| crystal | space group | case | functional | result | expt. |
|---|---|---|---|---|---|
| LiMgLa<sub>2</sub>Ru<sub>2</sub>Si<sub>4</sub> | C222, no. 21 | biaxial ε<sub>∥</sub> = +1.5%, (001) plane | DFT-r2SCAN | a 6.037 angstrom; b 10.58 angstrom; c 5.877 angstrom; density ρ 5.518 g/cc; average nearest-neighbour interatomic distance 2.609 angstrom; shortest center-to-vertex distance in the Mg coordination polyhedron 2.552 angstrom | - |
| zinc-blende mercury sulfide | - | -2.4% uniaxial strain parallel to [111] | DFT (LDA) | atomic volume 24.1 Å^3/atom | unstrained HgS (F-43m): volume 25.05 Å³/atom (diffraction) |
| ordered Ga<sub>0.8</sub>Al<sub>0.2</sub>P | I-4m2, no. 119 | at 1.5 GPa | DFT-HSE06 | calculated minimum vertical band gap 2.252 eV; median energy of optical excitations 5.474 eV | - |
| Rb<sub>2</sub>TeBr<sub>2</sub>Cl<sub>2</sub>I<sub>2</sub> | C2/m, no. 12 | -1.5% uniaxial strain parallel to [010] | evGW0@r2SCAN | calculated minimum vertical band gap 3.904 eV | - |
| Zr<sub>4</sub>PdNi | I422, no. 97 | - | mBEEF | mean density of states in a window of roughly ±0.2 eV centred on E<sub>F</sub> 1.050 states/eV per atom | - |
| VAsO5 | P4/nmm | - | rev-vdW-DF2 | harmonic mean of the directional hole effective masses 1.750 m_0; median energy of optical excitations 5.541 eV | - |
| Zr<sub>3</sub>Co<sub>4</sub>Ge<sub>2</sub>Si<sub>2</sub> | Immm, no. 71 | - | DFT-PBEsol | Debye characteristic temperature from elastic data 514.3 K | - |
| Rb<sub>2</sub>Ag<sub>2</sub>HfS<sub>4</sub> | C222, no. 21 | - | DFT-r2SCAN | atomic volume 27.6 Å^3/atom | - |
| Cd<sub>3</sub>In<sub>2</sub>Al | Cmmm, no. 65 | biaxial ε<sub>∥</sub> = -2.4%, (001) plane | BEEF-vdW | mean density of states in a window of roughly ±0.2 eV centred on E<sub>F</sub> 0.361 states/eV per atom | - |
| C<sub>8</sub>H<sub>10</sub>N<sub>14</sub>O<sub>4</sub> | P-1, no. 2 | - | r2SCAN+D3(BJ) | harmonic mean of the directional hole effective masses 1.827 m_0 | - |
| Nb<sub>5</sub>MoSn<sub>2</sub> | P-4m2, no. 115 | biaxial ε<sub>∥</sub> = -3%, (001) plane | DFT-r2SCAN | mean density of states in a window of roughly ±0.2 eV centred on E<sub>F</sub> 0.788 states/eV per atom; energy difference ΔE with respect to the unstrained lattice 39.14 meV atom⁻¹; mean biaxial stress (tension positive) -12.15 GPa | - |
| IrCoPb2 | P4/mmm | - | MACE-MPA-0 (machine-learned potential) | bulk modulus B 98 GPa | - |
| Pb<sub>5</sub>GeO<sub>8</sub> | P-1, no. 2 | - | r2SCAN+rVV10 | density ρ 9.214 g/cc; average nearest-neighbour interatomic distance 2.043 angstrom; a 5.229 angstrom; b 5.457 angstrom; c 8.022 angstrom; ⟨d⟩ from the Ge site to its 6 NNs 1.913 angstrom | - |
| C<sub>10</sub>H<sub>8</sub> (naphthalene) | P2<sub>1</sub>/c, no. 14 | at 1.5 GPa | DFT (LDA) | harmonic mean of the directional hole effective masses 2.126 m_0 | - |
| Sc<sub>2</sub>HfZr<sub>3</sub>Zn<sub>6</sub> | I4mm, no. 107 | - | DFT-r2SCAN | a 4.668 angstrom; c 20.08 angstrom; density ρ 7.093 g/cc; average nearest-neighbour interatomic distance 2.855 angstrom; shortest center-to-vertex distance in the Zr coordination polyhedron 2.859 angstrom; maximum first-shell bond length around zirconium 2.906 angstrom | - |
| Ti<sub>6</sub>Al<sub>2</sub>O | P-3m1, no. 164 | at 6 GPa | DFT-r2SCAN | relative volume change -3.888 % | - |
| AlAsSiS | P3m1, no. 156 | (0001) in-plane biaxial strain of +1%, no out-of-plane cell relaxation | HSE06+D3 | E<sub>onset</sub> (α = 10 μm⁻¹) 3.276 eV; reflectance at 589 nm 22.61 %; real part of the complex refractive index at 589 nm 2.813; k at 589 nm 0.000; real part of the complex refractive index at 193 nm 2.339; k at 193 nm 1.921 | - |
| TaRuCu<sub>3</sub>Pt | Cc, no. 9 | - | DFT-PBEsol | atomic volume 13.3 Å^3/atom | - |
| TaCo<sub>4</sub>Al<sub>5</sub> | P4/mmm, no. 123 | biaxial ε<sub>∥</sub> = -0.5%, (001) plane | DFT-r2SCAN | a 2.814 angstrom; c 15.43 angstrom; density ρ 7.497 g/cc; average nearest-neighbour interatomic distance 2.478 angstrom; shortest center-to-vertex distance in the Al coordination polyhedron 2.440 angstrom; maximum first-shell bond length around aluminum 2.447 angstrom | - |
| ordered Hf<sub>1.5</sub>Ti<sub>0.5</sub>N | Amm2, no. 38 | biaxial ε<sub>∥</sub> = -0.5%, (001) plane | OFR2 | mean density of states in a window of roughly ±0.2 eV centred on E<sub>F</sub> 0.433 states/eV per atom | - |
| Sc<sub>4</sub>IrCu<sub>2</sub>Zn | R-3m, no. 166 | - | DFT-r2SCAN | mean density of states in a window of roughly ±0.2 eV centred on E<sub>F</sub> 0.628 states/eV per atom | - |
| Al3Se2S | P3m1 | at 3 GPa | HSE06+D3(BJ) | atomic volume 21.2 Å^3/atom | - |
| Hf<sub>3</sub>RhMn<sub>2</sub>Al<sub>3</sub> | P-62m, no. 189 | - | rev-vdW-DF2 | mean density of states in a window of roughly ±0.2 eV centred on E<sub>F</sub> 0.823 states/eV per atom; spin polarization near the Fermi level -5.17 %; maximum spin magnetic moment on a single atom 1.776 μB | - |
| TiRhPtZn | I-4m2, no. 119 | - | DFT-PBEsol | density ρ 12.07 g/cc; average nearest-neighbour interatomic distance 2.642 angstrom; a 4.426 angstrom; c 5.775 angstrom; ⟨d⟩ from the Rh site to its 8 NNs 2.642 angstrom | - |
| V3Pd2Pt | P4/mmm | +1.6% uniaxial strain along [110] | DFT-PBEsol | mean density of states in a window of roughly ±0.2 eV centred on E<sub>F</sub> 0.866 states/eV per atom; energy difference ΔE with respect to the unstrained lattice 2.045 meV atom⁻¹; σ (uniaxial, tension positive) 2.934 GPa | - |
| Li<sub>2</sub>BaGeSTeSe<sub>2</sub> | Cm, no. 8 | - | DFT-HSE06 | ⟨d⟩ from the Ge site to its 4 NNs 2.376 angstrom | - |
| ScAuAg | P4/mmm, no. 123 | - | PET-OMAD-S (machine-learned potential) | E<sub>form</sub> -0.61 eV/atom | - |
| In<sub>2</sub>TiF<sub>6</sub> | P-3m1, no. 164 | - | N12-SX | calculated minimum vertical band gap 3.918 eV | - |
| AuCuIn<sub>2</sub> | P3m1, no. 156 | - | r2SCAN+rVV10 | mean density of states in a window of roughly ±0.2 eV centred on E<sub>F</sub> 0.382 states/eV per atom | - |
| Sc<sub>3</sub>Ir<sub>4</sub>Zn | R-3m, no. 166 | - | DFT-r2SCAN | mean density of states in a window of roughly ±0.2 eV centred on E<sub>F</sub> 0.353 states/eV per atom | - |
| Ni<sub>5</sub>Al<sub>3</sub> | P3m1, no. 156 | FM spin arrangement | DFT-PBEsol | atomic volume 11.9 Å^3/atom | - |
| CaGa<sub>4</sub>O<sub>7</sub> | C2/c, no. 15 | +1.5% [100]/[010] shear strain | DFT-r2SCAN | average nearest-neighbour interatomic distance 1.872 angstrom; shortest center-to-vertex distance in the O coordination polyhedron 1.808 angstrom; maximum first-shell bond length around oxygen 1.889 angstrom | - |